NiCo4Fe (#156), -0.5% (0001) biaxial strain
functional: DFT (PBEsol)
calculated VBM–CBM gap: 0.00 eV

GaAlPAs (#26), under +1.2% shear between [001] and [010]
functional: LAK
remark: doubtful
electron effective mass m*: 0.31 m_e

ordered In0.5Al0.5Bi (#115), (001) biaxial strain, ε∥ = +2.4%, ε⊥ = 0
functional: HSE06 hybrid DFT
calculated VBM–CBM gap: 0.00 eV

Pd2LaSb2 (#129)
functional: r2SCAN meta-GGA
cell parameter a: 4.696 Å
length of lattice vector c: 10.42 Å
crystallographic density Dx: 8.607 g/cc
mean nearest-neighbour (NN) spacing: 2.804 Å
measured: a = 4.568, c = 10.266 Å (CaBe2Ge2 type, polycrystal, x-ray diffraction)

InAg2Au (#156)
functional: PET-OMat-S (machine-learned potential)
formation energy: 0.00 eV atom⁻¹

GeSe, sheet, +3% biaxial strain in its plane
functional: DFT (PBE)
calculated VBM–CBM gap: 1.32 eV

WTeMo2O12 (#107), +1% (001) biaxial strain
functional: SevenNet-l3i5 (machine-learned potential)
cell volume per atom: 14.6 Å^3/atom

Ta4Fe4Si7 (#139)
functional: DFT (PBE)
magnetic moment per atom: 0.00 μB per atom

Zn4CdS4Se (#160), +1.5% (0001) biaxial strain
functional: DFT (PBEsol)
electron effective mass m*: 0.14 m_e

SnZr2HfS8 (#82), pressurized to 1 GPa
functional: DFT (PBEsol)
calculated VBM–CBM gap: 0.85 eV

AgMgP (#189)
functional: DFT (PBE)
remark: without LO-TO splitting
maximum zone-center phonon frequency (no LO-TO splitting): 287 cm⁻¹

ReMoW2S8 (#156), -2.4% (0001) biaxial strain
functional: PBE+D3(BJ)
electronic density of states near the Fermi level (within about 0.4 eV): 0.217 states/eV per atom
energy relative to the unstrained structure: 14.28 meV/atom
mean biaxial stress (tension positive): -5.950 GPa

ScInO3 (#161)
functional: DFT (PBE)
calculated smallest valence-to-conduction band gap at the same k-point: 2.693 eV

zinc-blende CdS (#216)
functional: DFT (PBEsol)
formation energy: -0.62 eV atom⁻¹
measured: formation enthalpy -147.6 kJ/mol (powder, 298 K, oxide melt drop solution calorimetry)

Cu5Mn2Nb8 (#136)
functional: DFT (PBE)
magnetic moment per atom: 0.00 μB per atom

GeSi3 (P-4m2)
functional: r2SCAN meta-GGA
calculated smallest valence-to-conduction band gap at the same k-point: 0.848 eV

K2PtCl6-type HfRb2Cl6
functional: DFT (PBE)
formation energy: -2.03 eV atom⁻¹

CsKAgInCl6 (P42/mmc)
functional: DFT (PBEsol)
cell volume per atom: 27.5 Å^3/atom

PtInSn (F-43m)
functional: revPBE
electronic density of states near the Fermi level (within about 0.2 eV): 0.312 states/eV per atom
average Fermi velocity: 10.65 10⁵ m/s

Fe3RuC4 (#146), -1.5% (11-20) biaxial strain
functional: DFT-LDA
remark: doubtful: the gap is so narrow that the bands may be inverted
electron effective mass m*: 1.34 m_e

AlScGaInO6 (#8), +0.75% (001) biaxial strain
functional: DFT (PBE)
energy relative to the unstrained structure: 1.063 meV/atom
mean biaxial stress (tension positive): 2.116 GPa

B11 TiAg (P4/nmm), +1.5% biaxial strain in the (001) plane
functional: DFT (PBE)
remark: doubtful
average Fermi velocity: 2.799 10⁵ m/s

ordered Ga0.5Al0.5Sb (#160), +1% (0001) biaxial strain
functional: WC
remark: doubtful: the gap is so narrow that the bands may be crossed or inverted
calculated smallest valence-to-conduction band gap at the same k-point: 0.088 eV

B1 TiC
functional: DFT-LDA
formation energy: -0.93 eV atom⁻¹
measured: formation enthalpy -185 kJ/mol (NaCl type, 298 K)